Simulation summary

We ran RPBE on Tl-2212 (Tl2212) and found that its volume is 16.0 Å³/atom. In experiments on Tl2Ba2CaCu2O8 (I4/mmm), the volume is 14.52 Å³/atom (diffraction).

We ran PBE on SrIn2O4 (Pnma) and found that its lattice constant a is 9.965 Å, its lattice constant b is 3.317 Å and its lattice constant c is 11.649 Å. When SrIn2O4 (Pnma) is measured, a = 9.809, b = 3.265, c = 11.449 Å (diffraction, on the paper's own axes).

When gadolinium orthoaluminate perovskite is calculated with B3LYP (remark: of the electrons alone, at long wavelengths), the refractive index is 1.97 and the birefringence is 0.0258.

We ran rev-vdW-DF2 on rock-salt uranium(II) oxide and found that its formation energy is -2.40 eV/atom.

We ran B3LYP on paraelectric antimony sulfide iodide (remark: it relaxed far from the starting structure) and found that its lattice constant a is 10.131 Å, its lattice constant b is 4.216 Å and its lattice constant c is 11.786 Å. Experimentally, SbSI (Pnma) has a = 8.52, b = 4.1, c = 10.13 Å (diffraction, on the paper's own axes).

We ran r2SCAN+D3 on sillenite-type bismuth silicon oxide and found that its lattice constant a is 10.082 Å. As measured, it has a = 10.104 Å (cubic, 296 K).

When La5Si3 (I4/mcm, tetragonal) is calculated with MS2, the lattice constant a is 7.982 Å and the lattice constant c is 13.725 Å. In experiments on La5Si3 (I4/mcm), a = 7.953, c = 14.04 Å (Cr5B3 type).

When cesium tin triiodide (CsSnI3) (Pnma, orthorhombic) is calculated with HSE06 (remark: it relaxed far from the starting structure), the lattice constant a is 8.793 Å, the lattice constant b is 12.373 Å and the lattice constant c is 8.828 Å. As measured, it has a = 10.35, b = 4.763, c = 17.684 Å (300 K, diffraction, on the paper's own axes).

When α-niobium(IV) oxide is calculated with PBE0, the theoretical band gap is 2.20 eV. Measurements on NbO2 (I41/a) find a band gap of 0.88 eV.

We ran optB88-vdW on orpiment (diarsenic trisulfide) (P2_1/c, monoclinic) and found that its volume is 23.8 Å³/atom. In experiments on it, the volume is 23.14 Å³/atom (diffraction).

When CuCaP2O7 (P2_1/c, monoclinic) is calculated with PBEsol (remark: of the electrons alone, at long wavelengths), the refractive index is 1.91 and the birefringence is 0.195.

When BiPdLa (F-43m, cubic) is calculated with r2SCAN, the formation energy is -1.10 eV/atom.